[r²SCAN] CaYCu2Ga4 in Amm2: elastic constant (C44) = 44.5 GPa, elastic constant (C55) = 46.6 GPa, elastic constant (C66) = 80.7 GPa
[r²SCAN] BaCa4Pd5 in P4/mmm: nearest neighbours (Ca–Pd) = 2.97 Å, nearest neighbours (Ba–Pd) = 3.36 Å
[r²SCAN] thorium oxide in Pnma: calculated least direct gap with spin-orbit coupling = 3.99 eV [measured: ThO2 (fluorite (cubic), Fm-3m): band gap 5.4 eV (single crystal, spectroscopic ellipsometry)]
[r²SCAN] Hf2PdPtSn2 in Pm: elastic constant (C44) = 63.6 GPa, elastic constant (C55) = 63.6 GPa, elastic constant (C66) = 71.1 GPa, elastic constant (C15) = -10.5 GPa, elastic constant (C25) = 10.4 GPa, elastic constant (C35) = 0.0 GPa
[HSE06] SbSe6IF6 in P2/c: calculated band gap = 2.28 eV
[r²SCAN] Ag4MgSb2 in R-3m: mean Bader basin volume (Mg) = 7.5 Å³, mean Bader basin volume (Ag) = 18.7 Å³, mean Bader basin volume (Sb) = 32.3 Å³
[r²SCAN] Er5Ga3 in P63/mcm: mean Bader charge (Er) = 1.29 e, mean Bader charge (Ga) = -2.15 e
[r2SCAN+U] Bi2NpMoO8 in C2/m: field gradient Vzz (Bi) = -11.4 ×10²¹ V/m², field gradient's asymmetry (Bi) = 0.03, quadrupole coupling size (Bi) = 117 MHz, highest NQR line (Bi) = 19.5 MHz, field gradient Vzz (Mo) = 6.05 ×10²¹ V/m², field gradient's asymmetry (Mo) = 0.80
[r²SCAN] SrNi3Ge2 in C2/m: states at the Fermi level = 0.68 per eV per atom
[r²SCAN] Mg2Y2Ca in Cmcm: mean Bader charge (Ca) = 1.20 e, mean Bader charge (Y) = 0.43 e, mean Bader charge (Mg) = -1.03 e
[r²SCAN] BaMgAuGa2 in Imm2: field gradient Vzz (Ba) = 7.33 ×10²¹ V/m², field gradient's asymmetry (Ba) = 0.46, quadrupole coupling size (Ba) = 41.8 MHz, highest NQR line (Ba) = 21.7 MHz, field gradient Vzz (Mg) = 0.15 ×10²¹ V/m², field gradient's asymmetry (Mg) = 0.28
[r²SCAN] SnY2 in P-62m: states at the Fermi level per eV per atom of its element (Y 4d) = 0.44, states at the Fermi level per eV per atom of its element (Sn 5s) = 0.010, states at the Fermi level per eV per atom of its element (Sn 5p) = 0.11
[r2SCAN+rVV10] alpha-Bi4P6Se18: mean Bader charge (Bi) = 1.20 e, mean Bader charge (P) = 0.40 e, mean Bader charge (Se) = -0.40 e
[r²SCAN] PdRb2F4 in P4/mmm: distance to the next valence band = 0.51 eV
[r²SCAN] Pt4PdRh3 in I4/mmm: mean Bader basin volume (Rh) = 13.6 Å³, mean Bader basin volume (Pd) = 13.7 Å³, mean Bader basin volume (Pt) = 15.8 Å³
[r²SCAN] AuGdO3 in Pbcm: sizes of spin moments (with spin-orbit coupling, Gd) = 6.84 μB
[r2SCAN + spin-orbit coupling] C16H9ClO4 in P-1: valence spin splitting = 0.00 meV, valence spin splitting coefficient α = 0.00 eV Å, conduction spin splitting = 0.00 meV, conduction spin splitting coefficient α = 0.00 eV Å
[r²SCAN] Mo4NbTi in Cmmm: absorption of a small sphere in water (400 to 700 nm) = 9.8 μm²/μm³, absorption of a small sphere in water (700 to 1350 nm) = 3.7 μm²/μm³
[r²SCAN] Al5PtV6 in Immm: electrons per atom (filled shells, V 3d) = 4.0, band centre from the Fermi level (filled shells, V 3d) = -1.72 eV, electrons per atom (filled shells, Pt 5d) = 9.0, band centre from the Fermi level (filled shells, Pt 5d) = -4.15 eV, electrons per atom (filled shells, Al 3p) = 2.4, band centre from the Fermi level (filled shells, Al 3p) = -3.61 eV
[r2SCAN+rVV10] La4CaTe5 in I4/m: permittivity at 633 nm (ε1) = 0.84, permittivity at 633 nm (ε2) = 3.5
[r2SCAN+rVV10] LiNaK2I4 in Imma: volume = 36.0 Å³/atom
[HSE06] Ni4P3S5 in R3: sizes of the largest moments within atomic spheres (Ni) = 1.26 μB, sizes of the largest moments within atomic spheres (P) = 0.11 μB
[r²SCAN] Sc3Ni2Pd in P4/mmm: nearest neighbours (Sc–Ni) = 2.73 Å, nearest neighbours (Sc–Pd) = 2.83 Å
[r²SCAN] Bi2Au2Pd in C2/m: width of hyperbolic range = 0.00 eV, mean interband ε2 from 800 to 2500 nm = 62